Simulation summary

Calculations on Ti2IrGa2 in I4/mmm with r2SCAN meta-GGA yield an average volume per atom of 15.5 Å^3/atom. With r2SCAN meta-GGA, we obtain for δ′-NbN in P63/mmc an average volume per atom of 10.7 Å^3/atom. When it is measured, the volume is 10.55 Å³/atom (diffraction). Calculations on MnIr2Al4 intermetallic in #71 with r2SCAN meta-GGA yield an average volume per atom of 13.9 Å^3/atom. With r2SCAN meta-GGA, we obtain for Sr9Y2Bi2Se9 (strontium yttrium bismuth selenide) in #12 (no spin) an average volume per atom of 31.1 Å^3/atom.